Calculated properties

r2SCAN+rVV10 run on CuLiBr4 in No. 2 finished: volume = 24 A^3/atom
DFT-PBE run on Tl2HgO2F4 in Ccce finished: volume = 15 A^3/atom
DFT-r2SCAN run on Sr4NI5 in C2/m finished: volume = 37 A^3/atom
DFT-r2SCAN run on TcLaKO4 in No. 12 finished: volume = 14 A^3/atom
r2SCAN+rVV10 run on Cs3Sn3Bi in P63 finished: volume = 54 A^3/atom
DFT-PBE run on BeNa2O2 in No. 72 finished: volume = 11 A^3/atom [observed: BeNa2O2 (P21): volume 11.89 Å³/atom (diffraction)]
r2SCAN+rVV10 run on AuLiI2 in No. 12 finished: volume = 31 A^3/atom
DFT-r2SCAN run on Tl2LuF5 in Cmcm finished: volume = 18 A^3/atom
DFT-r2SCAN run on Fe4ZrY in No. 216 finished: volume = 16 A^3/atom
DFT-PBE run on LiB2H7 in No. 43 finished: volume = 12 A^3/atom
DFT-r2SCAN run on quadruple perovskite Mn4Cu3BiO12 finished: volume = 10 A^3/atom
HSEsol run on PdRb2I4Br2 in No. 139 finished: volume = 36 A^3/atom